ScPb2NbO6 (Amm2) by WC -> theoretical bandgap energy 2.73 eV; vs experimental value: ScPb2NbO6 (alloy, Pm-3m): band gap 3.2 eV (optical absorption edge)
ordered W0.25Mo0.75S2 (Imm2), [001] axis strained uniaxially by -2% by r²SCAN+D3(BJ) -> lattice parameter a 3.186 Å, b-axis length 24.74 Å, c-axis length 5.381 Å, crystal density 5.702 g/cm3, ⟨dNN⟩ 2.385 Å, shortest center-to-vertex distance in the Mo coordination polyhedron 2.384 Å
SnSb (Pmna), -3% biaxial strain in the (001) plane, other dimensions held by SevenNet-l3i5 (machine-learned potential) -> strain energy per atom 17.99 meV atom⁻¹, mean biaxial stress (tension positive) -3.682 GPa
BN (P-6m2) by hybrid DFT (HSE06) -> theoretical bandgap energy 5.64 eV; vs experimental value: optical gap 6.04 eV (deep-UV cryogenic micro-photoluminescence of the exciton)
ordered Sn0.75Si0.25C (P-43m), +1% biaxial strain parallel to (001) by DFT (PBEsol) -> directionally averaged hole effective mass (harmonic mean) 0.500 mₑ, strain energy per atom 2.162 meV atom⁻¹, mean biaxial stress (tension positive) 2.462 GPa
zinc-blende MgSe (F-43m) by MACE-MPA-0 (machine-learned potential) (remark: without LO-TO splitting) -> maximum zone-center phonon frequency (no LO-TO splitting) 252 cm⁻¹
TaCu (R-3m) by DFT (PBE) -> theoretical bandgap energy 0.00 eV
B3 AlP, +1.6% biaxial strain parallel to (110) by PBE0 -> theoretical lowest direct bandgap 4.388 eV; vs experimental value: unstrained AlP (F-43m): smallest direct gap 3.55 eV (300 K)
HfTi6N7 (I4/mmm) by DFT (r2SCAN) -> enthalpy of formation -1.97 eV per atom
InCu7O4 (C2/m) by DFT (PBEsol) (remark: doubtful) -> enthalpy of formation -0.42 eV per atom
PbBr2 (P4_2/mnm), +0.5% biaxial strain parallel to (001) by DFT (PBEsol) -> directionally averaged hole effective mass (harmonic mean) 0.906 mₑ, strain energy per atom 0.153 meV atom⁻¹, mean biaxial stress (tension positive) 0.149 GPa
ordered W0.5Mo0.5Se2 (P-3m1) by rVV10 -> lattice parameter a 3.354 Å, c-axis length 26.31 Å, crystal density 7.720 g/cm3, ⟨dNN⟩ 2.571 Å